| compound | symmetry | case | method | remark | result | experiment |
|---|---|---|---|---|---|---|
| Ni4Pb3Sn | #59 | (112) facet, without spin polarization | DFT-r2SCAN | - | E_surf 0.92 J m-2 | - |
| Ta8Sn | #139 | (210) facet | DFT-PBEsol | - | work function φ 4.14 eV | - |
| ordered Hg0.8Cd0.2Se | #119 | - | r2SCAN+rVV10 | - | volume 28.9 Å³/atom | - |
| BaLa2MgO5 | #71 | - | DFT-r2SCAN | - | net spin moment 0.00 μB/atom | - |
| Bi3SbTe6 | #11 | - | DFT-HSE06 | - | computed energy band gap 0.93 eV | - |
| Cu3Ir4O12 | Im-3 | (310) surface | DFT-r2SCAN | - | ΔE_ads of undissociated H2 at the r²SCAN level -0.47 eV | - |
| CsCuSe4 | #19 | - | DFT-HSE06 | - | computed lowest direct bandgap 2.05 eV; computed E_gap with SO coupling 1.98 eV | - |
| LiBa15Zr10O35 | I-4 | no spin | DFT-r2SCAN | - | density 6.07 g/cm3; cohesive energy 6.47 eV atom⁻¹; D(EF) 0.078 per eV per atom | - |
| U2Ru2Sn | #127 | (111) facet | DFT-r2SCAN | - | E_surf 1.21 J m-2 | - |
| Fe2Co3Si | #65 | - | DFT-r2SCAN | - | mean energy for a set of vacant lattice sites 1.44 eV | - |
| Rb2Mg2S3 | #12 | - | r2SCAN, harmonic | - | min. optical phonon freq. at Γ (DFT-r2SCAN, neg. if imag.) 46 cm^-1; r2SCAN maximum zone-center phonon frequency without the nonanalytic correction 416 cm^-1; softest cell-doubling zone-boundary phonon in r2SCAN (imaginary frequencies given as negative) 31 cm^-1; r²SCAN minimum phonon frequency (negative if imaginary, otherwise set to 0) 0 cm^-1; r²SCAN maximum phonon frequency ω_max 465 cm^-1; ⟨ωph⟩ (r2SCAN) 182 cm^-1 | - |
| Y4As3 | #220 | (211) facet | DFT-r2SCAN | - | ΔE_ads of undissociated CH4 at the r²SCAN level -0.22 eV | - |
| LiH9C5O2 | P21/c | - | r2SCAN+rVV10 | - | volume 8.4 Å³/atom | volume = 9.21 Å³/atom (298 K, diffraction) |
| Ag2CdSnSe3S | #8 | - | DFT-HSE06 | - | computed lowest direct bandgap 0.82 eV; computed E_gap with SO coupling 0.78 eV | - |
| Pb2BrClF2 | P4/nmm | - | G0W0@r2SCAN | - | computed G₀W₀ gap 4.68 eV | - |
| ordered ZnSe0.8S0.2 | #160 | - | the study of doping limits (r2SCAN+rVV10, against HSE06's band edges) | - | n-type dopability limit below the conduction-band minimum (CBM) 0.01 eV; EF − EV at the p-type doping limit -0.53 eV | - |
| Sc2CuGa3 | #25 | - | r2SCAN+rVV10 | - | net spin moment 0.00 μB/atom | - |
| Fe3Co4Al | Im-3m | - | DFT-r2SCAN | - | density 7.83 g/cm3; energy relative to competing phases 14 meV atom⁻¹; cohesive energy 4.85 eV atom⁻¹; D(EF) 0.20 per eV per atom | - |
| SiAs4Te8 | #216 | - | r2SCAN+rVV10 | - | shear modulus 9 GPa; Young modulus 26 GPa | - |
| Ba2Cu2HfSe5 | #12 | - | r2SCAN+rVV10 | - | formation enthalpy -1.51 eV atom⁻¹ | - |
| SmGa | #225 | without spin polarization | DFT-r2SCAN | - | volume 27.6 Å³/atom | - |
| TmAgSi | #189 | - | DFT-r2SCAN | 4f moments left out | net spin moment 0.00 μB/atom | - |
| A15 Mo | - | (211) facet | r2SCAN+rVV10 | - | E_surf 3.58 J m-2 | Mo (Im-3m): mean surface energy = 1.96 J/m² (at melting point) |
| ZnAlON | Pmc21 | - | TASK | - | computed energy difference ΔEg between the smallest direct and fundamental band gaps in TASK 0.41 eV | - |